GGA-PBE gives orthorhombic AlTaO2Se2 (Cmmm) a calculated bandgap of 0.00 eV.

PET-OMat-S (machine-learned potential) predicts that thortveitite-type In2Ge2O7 (C2/m) (+1.5% biaxial strain in the (001) plane) has a ΔE vs. the undeformed cell of 3.109 meV atom⁻¹ and a ⟨σ∥⟩ (tension positive) of 2.409 GPa.

MEAM (force field) gives Cu3Au-type PdCu3 (initial space group P4/mmm, form 2) a total energy with respect to the P4/mmm structure (form 1) of 3.33 meV atom⁻¹.

WC+SOC gives B2 ruthenium monoaluminide (under biaxial strain of -0.75% in the (111) plane) a N(E) within ~0.2 eV of EF of 0.759 states/eV per atom and an average vF of 5.658 10⁵ m/s.

GGA-PBE gives cubic NaLaZr2O6 (Fm-3m) (remark: doubtful) a mean atomic volume of 14.2 Å^3/atom.

PBE+D3(BJ) gives monoclinic BiTaCl8 (P2) an average electron effective mass of 2.39 m_e.

GLLB-SC predicts that trigonal ScGaAlN3 (P3m1) (+5.4% [1-100]/[11-20] shear strain) has a harmonic mean of the directional hole effective masses of 0.686 m_e.

MACE-MPA-0 (machine-learned potential) predicts that monoclinic Te2SiO6 (P21/c) has a mean atomic volume of 14.8 Å^3/atom.

PBEsol+D3(BJ) predicts that monoclinic ordered SnS1.75Se0.25 (Cm) ((100)-plane biaxial strain: +3%, cell clamped out of plane) has a calculated min. direct gap of 0.873 eV.

HSE06@PBE predicts that olivine-type Mg2SnS4 (under uniaxial strain of +1.2% in the [010] direction) has a calculated min. direct gap of 3.078 eV. In the lab, unstrained Mg2SnS4 (orthorhombic, Pnma) shows a band gap of 2.05 eV (approximate).

GFN1-xTB (tight binding) predicts that trigonal HfSi3C4 (P3m1) (under 5 GPa) (remark: doubtful) has a harmonic mean of the directional hole effective masses of 3.583 m_e.

RPBE+SOC predicts that hexagonal TaCrC2 (P-6m2) (under 5 GPa) has a N(E) within ~0.2 eV of EF of 0.650 states/eV per atom and an average vF of 3.578 10⁵ m/s.

GGA-PBE predicts that tetragonal Fe2Ni (I4/mmm) has a N(E) within ~0.2 eV of EF of 0.811 states/eV per atom, an average vF of 3.582 10⁵ m/s, a near-EF spin polarization of -39.20 % and a maximum local spin moment of 2.553 μ_B.

r²SCAN gives YScAl2O6 (I-42m) a mean atomic volume of 9.7 Å^3/atom.

GGA-PBE predicts that orthorhombic indium orthovanadate (InVO4) (Cmmm) has a mean atomic volume of 11.7 Å^3/atom. In the lab, InVO4 (Cmcm) shows a volume of 13.53 Å³/atom (diffraction).

PET-OMat-S (machine-learned potential) gives MgPb2S2Se (Imm2) (-4.5% biaxial strain in the (001) plane) a ΔE vs. the undeformed cell of 32.81 meV atom⁻¹ and a ⟨σ∥⟩ (tension positive) of -4.865 GPa.

GGA-PBEsol predicts that trigonal InAl2As3 (P3m1) (under uniaxial strain of +1.6% in the [0001] direction) (remark: without LO-TO splitting) has a highest Γ-point phonon frequency of 356 cm-1.

GW (G0W0@PBE) predicts that SnGeO4 (Cmmm) (+1.5% biaxial strain in the (010) plane) has a calculated min. direct gap of 1.529 eV.

SevenNet-0 (machine-learned potential) predicts that Ba2CaHf3O9 (P-3m1) has a bulk modulus K of 165 GPa.

GGA-PBEsol gives TiNbCl6 (Fm-3m) a mean atomic volume of 27.0 Å^3/atom.

HSE06 predicts that orthorhombic ordered CdSe0.5Te0.5 (Pmmn) has a calculated bandgap of 0.00 eV.

GGA-PBE gives a two-dimensional structure of ordered NbSe1.5Te0.5 (+1% in-plane biaxial strain) a N(E) within ~0.2 eV of EF of 0.859 states/eV per atom, a ΔE vs. the undeformed cell of 1.837 meV atom⁻¹ and a mean normal membrane stress (tension positive) of 1.007 N/m.

GGA-PBE predicts that rhombohedral ordered Sn0.5Ge0.5Se0.5Te0.5 (R3m) (+3.38% [0001]/[1-100] shear strain) has a ΔE vs. the undeformed cell of 2.596 meV atom⁻¹ and a tangential stress of 0.889 GPa.

optB88-vdW predicts that monoclinic IrRhCo2 (Cm) (under uniaxial strain of -1% in the [010] direction) has a magnetic moment of 0.53 μ_B/atom.